Calculated properties

## Mg3Zn2STe4 (R3m), on the lattice of Cd3Zn2STe4
PBEsol results
electron effective mass m*: 0.17 m_0

## Ir2SbAsS2 (P21), +4.5% shear strain between [100] and [010]
HSE06 results
mean nearest-neighbour distance: 2.384 Å
minimum first-shell distance around Ir: 2.373 Å
maximum distance from Ir to its first-shell neighbors: 2.564 Å

## Cd3Zn3S2Te4 (P3m1)
PBEsol results
bulk modulus B_0: 50 GPa

## C12H36Br2P4Tc (I-42m)
r2SCAN+rVV10 results
calculated E_g: 0.00 eV

## NiAgPd2Sn2 (P3m1)
MACE-MPA-0 (machine-learned potential) results
remark: without LO-TO splitting
maximum zone-center phonon frequency (no LO-TO splitting): 170 cm^-1

## SnCl2 (P-3m1)
vdW-DF-cx results
formation enthalpy: -1.33 eV atom⁻¹
experiment: SnCl2 (Pnma): formation enthalpy = -325.1 kJ/mol (298 K, tabulated standard enthalpy of formation)

## monoclinic BaBiO3 (C2/m)
HSE06 results
average volume per atom: 16.4 Å3/atom
experiment: volume = 16.35 Å³/atom (diffraction)

## orthorhombic Bi2Se3
GFN1-xTB (tight binding) results
remark: doubtful: it relaxed to a cell whose proportions differ from the given one's by over 8%
average volume per atom: 25.2 Å3/atom
experiment: volume = 28.11 Å³/atom (diffraction)